Calculated properties

* SiI₃ in #148: HSE06+D3 (remark: doubtful: two programs disagree under rev-vdW-DF2) c lattice constant 23.11 Å [experiment: a = 7.144, c = 22.213 Å (single crystal, 173 K, single-crystal X-ray diffraction)]
* Cu₂HgGeSe₂Te₂ in #38, +2.4% uniaxial strain along [100]: DFT-PBEsol strain energy Es 2.424 meV per atom, uniaxial stress (tension positive) 1.290 GPa
* intermetallic SrMg₂Au₂In₂ in #166: PET-MAD-S 1.6 (machine-learned potential) incompressibility 49 GPa
* intermetallic CrPt₂In in #123: PBEsol+DMFT highest long-lived on-site d-electron moment in the paramagnetic (PM) phase 4.240 μ_B, largest instantaneous d-shell moment m_inst 4.340 μ_B
* intermetallic WCoPt₂ in #139, spins alternating (110) planes: DFT-PBEsol volume 13.8 Å³/atom
* TlGeTe₃ in #11: DFT-HSE06 theoretical bandgap energy 0.00 eV
* V₂CoNi₂Si₄ (vanadium cobalt nickel silicide) in #156: DFT-PBEsol near-Fermi-level density of states (DOS, window half-width ≈ 0.2 eV) 0.597 states/eV per atom, spin polarization near the Fermi level 50.34 %, maximum local spin moment 0.563 μ_B, spin-orbit-induced magnetic anisotropy energy (positive for an easy axis) -0.002 meV per atom, magnetocrystalline anisotropy energy per unit volume (positive values favor an easy axis) -0.018 MJ/m³, mL (most magnetic element) -0.017 μ_B
* intermetallic Ti₃Rh₂Cu₂Al in #25, +1.6% biaxial strain in the (001) plane: DFT-PBEsol volume 14.4 Å³/atom
* Pb₅SSe₂Te₂ in #166, R-3m order with 29% unlike pairs: DFT-r2SCAN volume 30.9 Å³/atom
* Sr₃V₂O₈ (strontium vanadium oxide) in #5, +0.8% biaxial strain in the (001) plane: DFT-PBEsol theoretical bandgap energy 3.60 eV [experiment: unstrained Sr3V2O8 (rhombohedral, R-3m): optical gap = 3.85 eV (fundamental absorption boundary, optical absorption)]
* InAl₂N₂As in #156: DFT-PBEsol Im(ñ) at 589 nm 2.132, real part of the complex refractive index at 193 nm 1.475, Im(ñ) at 193 nm 1.605
* MgSnN2 in R-3m: DFT-HSE06 theoretical bandgap energy 3.20 eV [experiment: MgSnN2 (alloy, Fm-3m): band gap = 2.3 eV]